First-principles data

Within r²SCAN, monoclinic K2Tl3InBr6 (potassium thallium indium bromide) in C2 ((001) plane strained biaxially by +1.5%) is found to have a strain energy per atom of 0.794 meV per atom and an average of the two in-plane principal stresses (tension taken as positive) of 0.229 GPa.
Within TPSS, tetragonal Cd-Sc-Ag compound CdSc3Ag2 in P4/mmm is found to have an enthalpy of formation of -0.28 eV/atom.
Within r²SCAN, half-Heusler MgCuSb is found to have a volume per atom of 19.7 A^3/atom. In experiments on it, the volume is 19.55 Å³/atom (diffraction).
Within GGA-PBEsol, orthorhombic V2Nb2CN3 in Pmm2 is found to have an electronic DOS in a window of about ±0.2 eV centered on the Fermi energy of 0.493 states/eV per atom, a polycrystalline shear modulus in the Voigt-Reuss-Hill approximation of 212.8 GPa, a Hill-averaged Young's modulus of 524.2 GPa, a Poisson's ratio from the Hill-averaged bulk and shear moduli of 0.232, a polycrystalline longitudinal sound velocity of 9.122 km/s and a transverse sound velocity vt of the polycrystalline aggregate of 5.391 km/s.
Within r2SCAN+D3(BJ), rhombohedral Mg-Pd-Sn compound Mg2Pd3Sn2 in R3m is found to have an electronic DOS in a window of about ±0.2 eV centered on the Fermi energy of 0.363 states/eV per atom.
Within PET-OMat-S (machine-learned potential), tetragonal Pd-Ag-Al compound Pd2AgAl in P4/mmm is found to have a C44 of 59.19 GPa, a Poisson's ratio from the Hill-averaged bulk and shear moduli of 0.333, a polycrystalline longitudinal sound velocity of 4.521 km/s, a transverse sound velocity vt of the polycrystalline aggregate of 2.262 km/s and a ΘD (elastic) of 303.1 K.
ZnHg3Se4 in I-42m was studied in Stillinger-Weber (force field), where its polycrystalline shear modulus in the Voigt-Reuss-Hill approximation equals 20.86 GPa, its Hill-averaged Young's modulus equals 55.56 GPa, its C11 equals 76.47 GPa, its C12 equals 44.18 GPa, its C13 equals 44.54 GPa and its C33 equals 76.46 GPa.
Within HSE, rhombohedral Ta-W-Mo compound Ta2W4Mo in R-3m (uniaxial ε_[0001] = +1.6%, ε⊥ = 0) is found to have an electronic DOS in a window of about ±0.2 eV centered on the Fermi energy of 0.280 states/eV per atom, a strain energy per atom of 5.237 meV per atom and a tension-positive uniaxial stress of 6.055 GPa.
Cd2Zn3S2Se3 in Imm2 was studied in GGA-PBEsol, where its volume per atom equals 23.2 A^3/atom.
CuHg2BS4 in I-4 was studied in GGA-PBEsol, where its enthalpy of formation equals -0.29 eV/atom.
Within HSE, tetragonal RbLiCdS2 (rubidium lithium cadmium sulfide) in I-4m2 is found to have a volume per atom of 24.7 A^3/atom.
Within r²SCAN, MnHfF6 in R-3 is found to have a lattice parameter a of 5.782 angstrom, a lattice parameter c of 14.22 angstrom, a density of 4.203 g/cc and an average nearest-neighbor distance of 2.015 angstrom. In the lab, it shows c = 14.11 Å (LiSbF6 type, low-temperature form, at or below 185 K). In the lab, MnHfF6 (Fm-3m) shows a density of 4.25 g/cm³ (X-ray density, X-ray powder diffraction).
Within PET-OMat-S (machine-learned potential), trigonal ordered Si0.5Ge0.25Sn0.25 in P3m1 (under biaxial strain of -3% in the (10-10) plane, other dimensions fixed) is found to have a strain energy per atom of 22.72 meV per atom and an average of the two in-plane principal stresses (tension taken as positive) of -5.194 GPa.
hexagonal NbPtGe (niobium platinum germanide) in P6_3mc was studied in GGA-PBEsol, where its basal-plane ρλ equals 13.97 10⁻¹⁶ Ω m², its ρλ along the c-axis equals 13.70 10⁻¹⁶ Ω m², its Poisson's ratio from the Hill-averaged bulk and shear moduli equals 0.356, its polycrystalline longitudinal sound velocity equals 4.606 km/s, its transverse sound velocity vt of the polycrystalline aggregate equals 2.175 km/s and its ΘD (elastic) equals 289.9 K.
Within GGA-PBEsol, tetragonal LaCr2SiGeC in P4mm is found to have a magnetic moment per atom of 0.09 μB/atom.
Within rigid-ion Morse (force field), Zn2GeO4 in Pbam is found to have a volume per atom of 9.7 A^3/atom. Experiment gives Zn2GeO4 (R-3) a volume of 13.41 Å³/atom (diffraction).
tetragonal Cu3Ge (copper germanide) in I4/mmm was studied in r²SCAN, where its basal-plane ρλ equals 8.595 10⁻¹⁶ Ω m².
Within GGA-PBEsol, cubic Mn-Sn compound Mn3Sn in Pm-3m (remark: not the ground state) is found to have an enthalpy of formation of 0.19 eV/atom.
Within DFT-LDA, monoclinic Ag-Ga-Zn compound AgGa2Zn5 in C2/m (keeping the AgGa2Al5 lattice) is found to have an electronic DOS in a window of about ±0.2 eV centered on the Fermi energy of 0.304 states/eV per atom.
Within r²SCAN, monoclinic Ca2N2S in C2/c is found to have a lattice parameter a of 13.71 angstrom, a b-axis length of 3.924 angstrom, a lattice parameter c of 6.733 angstrom, a density of 2.676 g/cc, an average nearest-neighbor distance of 1.992 angstrom and a cell angle beta (conventional cell) of 106.0 °.
Ba2TaSnO6 in Fm-3m was studied in MACE-MPA-0 (machine-learned potential), where its bulk elastic modulus equals 91 GPa.
Within PET-OMat-S (machine-learned potential), tetragonal ordered Ge0.125Si0.875 in P-4m2 ((001) plane strained biaxially by +3%) is found to have an orientation-averaged phonon thermal conductivity at 300 K of 55.61 W/m-K, a κL (⊥ c, 300 K) of 67.26 W/m-K, a phonon thermal conductivity along the c-axis at 300 K of 32.31 W/m-K and an average lattice thermal conductivity of the isotopically pure crystal at 300 K of 60.90 W/m-K.
triclinic NaLi2H3I2ClBr3 in P1 was studied in HSE, where its theoretical bandgap energy equals 5.16 eV.
monoclinic Gd2Si2O7 in C2/m (pressurized to 10 GPa) was studied in GGA-PBEsol (remark: without LO-TO splitting), where its highest Γ-point phonon frequency equals 1058 cm-1.